First-principles data

[GGA-PBEsol] Ca2Pt3Si (R-3m): volume per atom = 17.6 Å³ per atom
[GGA-PBEsol] cubic lead monoxide (PbO) (Fm-3m): volume per atom = 17.3 Å³ per atom [experiment: PbO (P4/nmm): volume = 19.64 Å³/atom (diffraction)]
[HSE] cubic Au4InPd7 (P-43m): volume per atom = 19.6 Å³ per atom
[MACE-MPA-0 (machine-learned potential)] NiAgTe (P4/nmm): volume per atom = 19.3 Å³ per atom
[r²SCAN] hexagonal barium fluoride (BaF2) (P-62m): volume per atom = 17.8 Å³ per atom [experiment: BaF2 (Fm-3m): volume = 19.86 Å³/atom (diffraction)]
[SevenNet-l3i5 (machine-learned potential)] tetragonal NbZn2Si (P4/mmm) (remark: doubtful: it relaxed to a cell whose proportions differ from the given one's by over 8%): volume per atom = 15.2 Å³ per atom
[HSE] orthorhombic ZnCd3Se4 (Amm2): volume per atom = 28.9 Å³ per atom
[GGA-PBEsol] L10 iron platinum (P4/mmm): volume per atom = 13.4 Å³ per atom [experiment: volume = 13.70 Å³/atom (diffraction)]
[LDA] Ga4SnSb2Te (I-42m): volume per atom = 28.2 Å³ per atom
[PET-OMAD-S (machine-learned potential)] orthorhombic Sc2InYN4 (Cmmm): volume per atom = 12.3 Å³ per atom
[r²SCAN] antiperovskite Lu3AlC: volume per atom = 21.0 Å³ per atom
[MACE-MPA-0 (machine-learned potential)] triclinic Zr3CuAu2Ga3Sn3 (P-1): volume per atom = 19.2 Å³ per atom
[PET-OMAD-S (machine-learned potential)] tetragonal Al5PSb4 (I-4), +1.2% biaxial strain in the (001) plane: volume per atom = 27.4 Å³ per atom
[r²SCAN] monoclinic PdAgO2 (P2/m): volume per atom = 13.2 Å³ per atom
[GGA-PBEsol] trigonal GaBP2 (P3m1): volume per atom = 15.6 Å³ per atom
[GGA-PBEsol] tetragonal HfNi5Al4 (P4/mmm): volume per atom = 12.4 Å³ per atom